Simulation summary

In2W3O12 in Pbcn; DFT (r2SCAN); high-frequency relative permittivity: 2.80; ionic dielectric constant ε_ion: 2.85; real part of the refractive index: 1.67; birefringence: 0.023; reflectivity below the band gap: 0.063; αe: 28.5 Å³ per formula unit
LaBiCu2O2Te2 in P4mm; DFT (r2SCAN); high-frequency relative permittivity: 13.7; real part of the refractive index: 3.70; birefringence: 0.622; reflectivity below the band gap: 0.330; αe: 31.0 Å³ per formula unit; highest polar LO phonon frequency: 474 1/cm
Sr2FeCrAsO3 in P4/nmm; hybrid DFT (HSE06); high-frequency relative permittivity: 20.5; real part of the refractive index: 4.52; birefringence: 2.973; reflectivity below the band gap: 0.407; αe: 25.3 Å³ per formula unit
Si2Te3S in Cm; hybrid DFT (HSE06); high-frequency relative permittivity: 5.89; real part of the refractive index: 2.43; birefringence: 0.589; reflectivity below the band gap: 0.173; αe: 29.2 Å³ per formula unit
monoclinic K2Ca(SO4)2·H2O in No. 11; hybrid DFT (HSE06); high-frequency relative permittivity: 2.28; real part of the refractive index: 1.51; birefringence: 0.016; reflectivity below the band gap: 0.041; αe: 15.0 Å³ per formula unit; vs observed: size of the birefringence 0.017 (syngenite)
monoclinic AsP4Y in No. 11; hybrid DFT (HSE06); high-frequency relative permittivity: 10.9; real part of the refractive index: 3.30; birefringence: 0.181; reflectivity below the band gap: 0.286; αe: 23.2 Å³ per formula unit
Cs2CoO3 in Cmce; r2SCAN+U and HSE06; high-frequency relative permittivity: 3.66; ionic dielectric constant ε_ion: 5.52; real part of the refractive index: 1.91; birefringence: 0.157; reflectivity below the band gap: 0.098; αe: 14.6 Å³ per formula unit
PbPdF4 in I4/mcm; hybrid DFT (HSE06); high-frequency relative permittivity: 3.09; real part of the refractive index: 1.76; birefringence: 0.046; reflectivity below the band gap: 0.075; αe: 9.18 Å³ per formula unit
rock-salt BaO in Fm-3m; DFT (r2SCAN); high-frequency relative permittivity: 3.88; ionic dielectric constant ε_ion: 55.4; real part of the refractive index: 1.97; birefringence: 0.000; reflectivity below the band gap: 0.107; αe: 4.98 Å³ per formula unit; vs observed: electronic permittivity 3.83 (rocksalt), refractive index 1.98 (at 589 nm, made by fusion)
orthorhombic BaKMnO4 in No. 62; hybrid DFT (HSE06); high-frequency relative permittivity: 3.30; real part of the refractive index: 1.82; birefringence: 0.052; reflectivity below the band gap: 0.084; αe: 12.0 Å³ per formula unit
melilite-type Be2F7LiNa2; hybrid DFT (HSE06); high-frequency relative permittivity: 1.75; real part of the refractive index: 1.32; birefringence: 0.002; reflectivity below the band gap: 0.019; αe: 6.49 Å³ per formula unit
rhombohedral O2RbYb in No. 166; r2SCAN and HSE06; high-frequency relative permittivity: 3.38; ionic dielectric constant ε_ion: 9.31; real part of the refractive index: 1.84; birefringence: 0.093; reflectivity below the band gap: 0.087; αe: 6.94 Å³ per formula unit
tetragonal BeHgS2 in No. 122; hybrid DFT (HSE06); high-frequency relative permittivity: 6.28; real part of the refractive index: 2.51; birefringence: 0.127; reflectivity below the band gap: 0.185; αe: 11.7 Å³ per formula unit
AgTaWO6 in R3; hybrid DFT (HSE06); high-frequency relative permittivity: 5.15; real part of the refractive index: 2.27; birefringence: 0.086; reflectivity below the band gap: 0.151; αe: 16.1 Å³ per formula unit
EuMoO4 in I41/a; PBEsol+U; high-frequency relative permittivity: 4.19; ionic dielectric constant ε_ion: 6.52; real part of the refractive index: 2.05; birefringence: 0.011; reflectivity below the band gap: 0.118; αe: 10.6 Å³ per formula unit
monoclinic FeKMo2O8 in No. 15; r2SCAN+U and HSE06; high-frequency relative permittivity: 3.32; ionic dielectric constant ε_ion: 5.41; real part of the refractive index: 1.82; birefringence: 0.115; reflectivity below the band gap: 0.085; αe: 20.7 Å³ per formula unit
orthorhombic BaS4Tm2 in No. 62; hybrid DFT (HSE06); high-frequency relative permittivity: 5.31; real part of the refractive index: 2.31; birefringence: 0.052; reflectivity below the band gap: 0.156; αe: 24.2 Å³ per formula unit
rhombohedral B3Ba3O9Rh in No. 148; DFT (r2SCAN); high-frequency relative permittivity: 3.79; ionic dielectric constant ε_ion: 6.59; real part of the refractive index: 1.95; birefringence: 0.136; reflectivity below the band gap: 0.103; αe: 24.3 Å³ per formula unit
CaNi2O4 in P2/c; r2SCAN+U and HSE06; high-frequency relative permittivity: 5.25; ionic dielectric constant ε_ion: 4.72; real part of the refractive index: 2.29; birefringence: 0.583; reflectivity below the band gap: 0.154; αe: 10.9 Å³ per formula unit
monoclinic CrF10Sb in No. 14; hybrid DFT (HSE06); high-frequency relative permittivity: 2.31; real part of the refractive index: 1.52; birefringence: 0.005; reflectivity below the band gap: 0.043; αe: 11.2 Å³ per formula unit
monoclinic Li2SO4·H2O in No. 4; DFT (r2SCAN); high-frequency relative permittivity: 2.19; ionic dielectric constant ε_ion: 3.06; real part of the refractive index: 1.48; birefringence: 0.031; reflectivity below the band gap: 0.038; αe: 6.95 Å³ per formula unit; vs observed: refractive index 1.477 (powder, at 589 nm, middle principal value, grain immersion in white light), size of the birefringence 0.024 (single crystal, at 1064 nm)
orthorhombic AgK2S4V in No. 70; hybrid DFT (HSE06); high-frequency relative permittivity: 4.37; real part of the refractive index: 2.09; birefringence: 0.320; reflectivity below the band gap: 0.124; αe: 25.6 Å³ per formula unit
hexagonal F2Nd2OSe in No. 176; hybrid DFT (HSE06); high-frequency relative permittivity: 4.28; real part of the refractive index: 2.07; birefringence: 0.167; reflectivity below the band gap: 0.121; αe: 13.4 Å³ per formula unit
triclinic O10Sn4Ti in No. 2; DFT (r2SCAN); high-frequency relative permittivity: 4.54; ionic dielectric constant ε_ion: 13.1; real part of the refractive index: 2.13; birefringence: 0.148; reflectivity below the band gap: 0.130; αe: 22.8 Å³ per formula unit
fluoborite (BF3Mg3O3); DFT (r2SCAN); high-frequency relative permittivity: 2.27; ionic dielectric constant ε_ion: 3.26; real part of the refractive index: 1.51; birefringence: 0.020; reflectivity below the band gap: 0.041; αe: 7.35 Å³ per formula unit; vs observed: BF3Mg3O3 (phase not stated): refractive index 1.4858 (at 589 nm, least principal value)
cubic Cl3CsPb; r2SCAN and r2SCAN+rVV10; high-frequency relative permittivity: 3.63; real part of the refractive index: 1.90; birefringence: 0.000; reflectivity below the band gap: 0.097; αe: 19.9 Å³ per formula unit; highest polar LO phonon frequency: 241 1/cm
K3Sb(NO3)3F3 in Cmc21; hybrid DFT (HSE06); high-frequency relative permittivity: 2.28; real part of the refractive index: 1.51; birefringence: 0.105; reflectivity below the band gap: 0.041; αe: 20.3 Å³ per formula unit
CsGdMnSe3 in Cmcm; r2SCAN+rVV10 and HSE06; high-frequency relative permittivity: 4.92; ionic dielectric constant ε_ion: 4.86; real part of the refractive index: 2.22; birefringence: 0.320; reflectivity below the band gap: 0.143; αe: 24.9 Å³ per formula unit
Sr2CuO3 in Immm; PBEsol+U; high-frequency relative permittivity: 6.71; ionic dielectric constant ε_ion: 7.97; real part of the refractive index: 2.59; birefringence: 1.310; reflectivity below the band gap: 0.196; αe: 13.4 Å³ per formula unit
Be3N2 in Ia-3; hybrid DFT (HSE06); high-frequency relative permittivity: 4.29; real part of the refractive index: 2.07; birefringence: 0.000; reflectivity below the band gap: 0.122; αe: 4.17 Å³ per formula unit
rhombohedral HKNO2P in No. 148; hybrid DFT (HSE06); high-frequency relative permittivity: 2.41; real part of the refractive index: 1.55; birefringence: 0.018; reflectivity below the band gap: 0.047; αe: 5.97 Å³ per formula unit
BiB3O6 in Pca21; hybrid DFT (HSE06); high-frequency relative permittivity: 4.01; real part of the refractive index: 2.00; birefringence: 0.055; reflectivity below the band gap: 0.111; αe: 10.6 Å³ per formula unit; vs observed: BiB3O6 (C2): refractive index 1.919 (single crystal, greatest principal value); BiB3O6 (monoclinic, C2): electronic permittivity 3.3 (single crystal, along c, 300 K, polarized IR reflectivity)